* Ti3B4 [No. 71]: isotropic Eliashberg theory in r²SCAN superconducting temperature by isotropic Eliashberg theory in r2SCAN 0.0 K
* Ba2Sr2Sn3Si [No. 44]: isotropic Eliashberg theory in r²SCAN superconducting temperature by isotropic Eliashberg theory in r2SCAN 0.0 K
* YC4 [No. 63]: isotropic Eliashberg theory in r²SCAN superconducting temperature by isotropic Eliashberg theory in r2SCAN 0.4 K
* Sc3Zr2S4 [No. 164]: isotropic Eliashberg theory in r²SCAN superconducting temperature by isotropic Eliashberg theory in r2SCAN 4.4 K
* Pd3Cd [No. 139]: isotropic Eliashberg theory in r²SCAN superconducting temperature by isotropic Eliashberg theory in r2SCAN 0.0 K
* Li6TlGe [No. 123]: isotropic Eliashberg theory in r²SCAN superconducting temperature by isotropic Eliashberg theory in r2SCAN 2.5 K
* La2Rh2Au [No. 65]: isotropic Eliashberg theory in r²SCAN superconducting temperature by isotropic Eliashberg theory in r2SCAN 1.6 K
* BaPtSb [No. 187]: isotropic Eliashberg theory in r²SCAN superconducting temperature by isotropic Eliashberg theory in r2SCAN 1.9 K [expt.: superconducting temperature = 1.64 K (by heat capacity, on single crystals)]
* Ra3Au2 [No. 166]: isotropic Eliashberg theory in r²SCAN superconducting temperature by isotropic Eliashberg theory in r2SCAN 0.0 K
* Cu2P [No. 225]: isotropic Eliashberg theory in r²SCAN superconducting temperature by isotropic Eliashberg theory in r2SCAN 0.0 K
* Li2ZnSi [No. 194]: isotropic Eliashberg theory in r²SCAN superconducting temperature by isotropic Eliashberg theory in r2SCAN 0.0 K
* SrNiSb [P-6m2]: isotropic Eliashberg theory in r²SCAN superconducting temperature by isotropic Eliashberg theory in r2SCAN 0.0 K
* MoH2 [Fm-3m]: isotropic Eliashberg theory in r²SCAN superconducting temperature by isotropic Eliashberg theory in r2SCAN 11.7 K
* Pt4Zn3Ge5 [No. 215]: isotropic Eliashberg theory in r²SCAN superconducting temperature by isotropic Eliashberg theory in r2SCAN 3.4 K
* B2 TiOs [Pm-3m]: isotropic Eliashberg theory in r²SCAN superconducting temperature by isotropic Eliashberg theory in r2SCAN 0.0 K [expt.: superconducting temperature = 0.46 K (B2)]
* D022 Pd3In: isotropic Eliashberg theory in r²SCAN superconducting temperature by isotropic Eliashberg theory in r2SCAN 0.0 K